First-principles data

| Crystal | Space group | Case | Functional | Remark | Result | experimental value |
|---|---|---|---|---|---|---|
| Mg2LaPtGa | I4mm, tetragonal | - | DFT (r2SCAN) | - | atomic volume 22 Å3/atom | - |
| Mg2TiAl | P4/mmm, tetragonal | - | MACE-MPA-0 (machine-learned potential) | - | formation enthalpy -0.1 eV per atom | - |
| LiTiNO | P-6m2 | on the lattice of LiHfNO | DFT (r2SCAN) | - | computed direct band gap 0.762 eV | - |
| ScAuGe | F-43m, cubic | on the lattice of ScAuSn | M06 | - | computed energy band gap 1.0 eV | - |
| SnGe7C2 | I-4m2, tetragonal | +2% biaxial strain in the (100) plane | DFT (PBEsol) | - | total energy per atom referenced to zero strain 7.833 meV atom⁻¹; ⟨σ∥⟩ (tension positive) 2.159 GPa | - |
| MgZnSSe | R3m, rhombohedral | at 0.5 GPa | DFT (LDA) | - | computed direct band gap 1.450 eV | - |
| Zr2TiSSe5 | Cm, monoclinic | at 1 GPa | vdW-DF-cx | - | density of states N(E) averaged over approximately EF ± 0.2 eV 0.140 states/eV per atom | - |
| Cs2NaMoF6 | Fm-3m, cubic | - | Hartree-Fock | - | magnetic moment 0.3 μB per atom | - |
| SnPb2Se3 | P-3m1, trigonal | - | hybrid DFT (HSE06) | - | computed energy band gap 0.4 eV | SnPb2Se3 (alloy, Fm-3m): band gap 0.1 eV (film, doped, 2 K, infrared Landau-level magneto-spectroscopy) |
| AgMn2InTe4 | I-42m, tetragonal | +1.5% biaxial strain in the (001) plane | MACE-MPA-0+D3(BJ) (machine-learned potential) | without LO-TO splitting | highest optical phonon frequency at Γ 173 1/cm | - |
| BaSrFeTaO6 | F-43m, cubic | - | hybrid DFT (HSE06) | not the ground state | magnetic moment 0.5 μB per atom | - |
| HfZrCSb | P-6m2, hexagonal | - | PET-OMat-S (machine-learned potential) | - | formation enthalpy -0.8 eV per atom | - |
| CsTl2NbSe4 | I-42m, tetragonal | - | DFT (r2SCAN) | - | atomic volume 35 Å3/atom | - |
| Al5P3As2 | C2, monoclinic | - | GFN1-xTB (tight binding) | - | Debye temperature ΘD from the average sound velocity 411.3 K | - |
| Al5AsSb4 | R3m, rhombohedral | +2% uniaxial strain along [1-100] | DFT (PBEsol) | - | lowest q = 0 optical phonon frequency ν_opt (minus sign if imaginary) 37.01 1/cm | - |
| Hf2ZrTa3Ti6 | Cmmm | - | DFT (PBEsol) | - | bulk modulus 123 GPa | - |
| MgZn3Se4 | P-4m2, tetragonal | - | AM05 | - | electron effective mass 0.12 mₑ | - |
| Sc3CoAl3Si2 | P-62m | - | hybrid DFT (HSE06) | - | atomic volume 16 Å3/atom | - |
| HfCoP | P-6m2, hexagonal | - | MS-B86bl | - | atomic volume 14 Å3/atom | - |
| Ba5Sb4 | Cmce, orthorhombic | - | hybrid DFT (HSE06) | - | computed energy band gap 0.8 eV | - |
| cubic Laves phase ZrCo2 | - | - | rSCAN | doubtful: it includes the strain energy of another functional's geometry | formation enthalpy -0.2 eV per atom | formation enthalpy -107 kJ/mol (298 K, direct synthesis calorimetry) |
| B2 LaIn | - | - | MACE-MPA-0 (machine-learned potential) | without LO-TO splitting | highest optical phonon frequency at Γ 110 1/cm | - |
| Zn4SSe3 | I-42m, tetragonal | +1% uniaxial strain along [001] | DFT (PBEsol) | - | total energy per atom referenced to zero strain 0.348 meV atom⁻¹; uniaxial stress (tension positive) 0.525 GPa | - |
| Cd2HgZn3Te6 | P3m1, trigonal | - | Stillinger-Weber (force field) | - | atomic volume 31 Å3/atom | - |